C₄F₁₂O₅Sb₂ (C2/c), 2 GPa by r2SCAN+D3(BJ) => cell volume per atom 12 Å³/atom [lab value: C4F12O5Sb2 (C2/c) at ambient pressure: volume 14.76 Å³/atom (diffraction)]
AgTeS₂ (Pmn2₁), 3 GPa by PBEsol => cell volume per atom 21 Å³/atom
YFeIrSi₂ (I-4m2), biaxial ε_∥ = +1%, (001) plane by r2SCAN+rVV10 => cell volume per atom 16 Å³/atom
AuCuIn₂Bi₄ (P3m1), biaxial ε_∥ = +1%, (0001) plane by r2SCAN => cell volume per atom 28 Å³/atom
MgZrO3 (P4mm) by LDA => cell volume per atom 13 Å³/atom
Cs₃KRb₂O₆ (Imm2), biaxial ε_∥ = +2.4%, (001) plane by r2SCAN => cell volume per atom 25 Å³/atom
Al₇P₄Sb₃ (R3), biaxial ε_∥ = -3%, (11-20) plane by HSE06 => cell volume per atom 23 Å³/atom
Rh3VAs4 (Pm) by MACE-MPA-0 (machine-learned potential) => cell volume per atom 16 Å³/atom
ScV₂B₆ (P6₃/mmc) by PET-OMat-S (machine-learned potential) => cell volume per atom 8 Å³/atom
MgFePd₆ (Cmmm) by EAM (force field) => cell volume per atom 15 Å³/atom
WPt2S4Se2 (P3m1) by rev-vdW-DF2 => cell volume per atom 20 Å³/atom
SiGe₂ (C222₁) by r2SCAN => cell volume per atom 20 Å³/atom